Nb2AlC MAX phase (P63/mmc, No. 194)
functional: PBE+D3
cell volume per atom: 14.2 Å3/atom

spinel mercury chromium selenide
functional: PBE+D3
remark: D3 may have made this false
lattice parameter a: 10.723 angstrom
measured: a = 10.753 Å (cubic)

rock salt lead sulfide
functional: PBE0
lattice parameter a: 5.966 angstrom
measured: a = 5.936 Å (galena)

pyrochlore Sn2Ta2O7
functional: rVV10
cell volume per atom: 14.2 Å3/atom
measured: volume = 13.04 Å³/atom (diffraction)

delafossite LaCuO2 (R-3m, No. 166)
functional: LDA
cell volume per atom: 17.2 Å3/atom
measured: volume = 18.10 Å³/atom (diffraction)

zinc blende gallium antimonide (F-43m, No. 216)
functional: r²SCAN
static relative permittivity: 16.8
measured: static permittivity = 15.7 (300 K)

Ca3Al2Si3O12 (Ia-3d, No. 230)
functional: SCAN
calculated bandgap energy: 5.87 eV

Be (beryllium) (P63/mmc, No. 194)
functional: B3LYP
lattice parameter a: 2.265 angstrom
lattice constant c: 3.533 angstrom
measured: a = 2.286, c = 3.584 Å (293 K)

orthorhombic perovskite lanthanum gallate
functional: r²SCAN
cell volume per atom: 11.9 Å3/atom
measured: volume = 11.78 Å³/atom (diffraction)

chalcopyrite CuGaTe2 (I-42d), on the r2SCAN+rVV10 structure
functional: AFQMC
remark: in a supercell of 8 atoms, carried to the infinite crystal by the RPA
cell volume per atom: 27.1 Å3/atom

hexagonal copper(II) sulfide
functional: B3LYP
lattice parameter a: 3.869 angstrom
lattice constant c: 16.821 angstrom
measured: a = 3.79 Å (covellite)

ZnTe (zinc telluride) (F-43m, No. 216)
functional: r²SCAN0
static relative permittivity: 9.6
measured: static permittivity = 10.4 (cubic, 300 K)

B2 ZrRu (Pm-3m, No. 221)
functional: revPBE
cell volume per atom: 17.7 Å3/atom
measured: volume = 17.21 Å³/atom (diffraction)

beta-dimolybdenum nitride
functional: revPBE
magnetization M: 0.00 μB per atom

Heusler Ru2MnSi (Fm-3m, No. 225)
functional: revPBE+D3
ΔH_f: -0.56 eV per atom

cubic perovskite potassium nickel trifluoride
functional: B3LYP
Ni spin magnetic moment m_s: 1.73 μ_B
measured: ordered moment = 1.9 μB (perovskite, for Ni, neutron diffraction)

Cs2MgGe3Se8 (P212121, No. 19)
functional: LAK
lattice parameter a: 7.801 angstrom
lattice parameter b: 13.087 angstrom
lattice constant c: 18.170 angstrom
measured: a = 7.663, b = 12.724, c = 17.772 Å (293 K, diffraction, on the paper's own axes)

ZrSiS (zirconium silicon sulfide) (P4/nmm, No. 129)
functional: vdW-DF2
K_0: 103 GPa
measured: bulk modulus = 141 GPa (tetragonal PbFCl-type, high-pressure synchrotron XRD)

KInS2 (C2/c, No. 15)
functional: GGA-PBE
calculated E_g^dir: 2.05 eV

EuZnGeS4 (Fddd, No. 70)
functional: revPBE
lattice parameter a: 12.415 angstrom
lattice parameter b: 20.808 angstrom
lattice constant c: 20.972 angstrom
measured: a = 12.234, b = 20.398, c = 20.682 Å (296 K, diffraction, on the paper's own axes)

ZnCr2O4 (Fd-3m)
functional: r²SCAN
K_0: 198 GPa
measured: bulk modulus = 183.1 GPa (spinel)

zinc blende copper(I) bromide
functional: GGA-PBE
static relative permittivity: 9.5
measured: static permittivity = 8 (zincblende, 298 K)

NaV2O4 (C2/c, No. 15)
functional: HSE
calculated E_g^dir: 1.43 eV

U3Si (I4/mcm)
functional: HSE06+D3
cell volume per atom: 18.1 Å3/atom
measured: volume = 19.77 Å³/atom (diffraction)

CrC6O6 (chromium hexacarbonyl) (Pnma, No. 62)
functional: revTPSS
remark: it relaxed far from the starting structure
ΔH_f: -0.78 eV per atom

PrNi5 (P6/mmm, No. 191)
functional: rev-vdW-DF2
remark: 4f moments left out
Ni spin magnetic moment m_s: 0.35 μ_B

CoP2 (cobalt diphosphide) (P21/c, No. 14)
functional: rVV10
calculated E_g^dir: 0.48 eV
measured: band gap = 0.34 eV (powder, temperature dependence of resistivity)

sulvanite Cu3VS4 (P-43m, No. 215)
functional: HSE06+D3
highest Γ phonon frequency (with NAC): 478 cm⁻¹

Na2MnGe2Se6 (I4/mcm, No. 140)
functional: rVV10
cell volume per atom: 26.7 Å3/atom
measured: volume = 26.19 Å³/atom (153 K, diffraction)

NaBa2Cu3S5 (C2/m, No. 12)
functional: HSE
lattice parameter a: 16.600 angstrom
lattice parameter b: 5.554 angstrom
lattice constant c: 10.394 angstrom
unit-cell angle β: 98.46 °

α-silver gallium oxide
functional: revTPSS
K_0: 152 GPa
measured: bulk modulus = 172 GPa (delafossite, powder, high-pressure X-ray diffraction)

ZrCl4 (zirconium tetrachloride) (P2/c, No. 13)
functional: optB88-vdW
cell volume per atom: 27.4 Å3/atom
measured: volume = 27.82 Å³/atom (diffraction)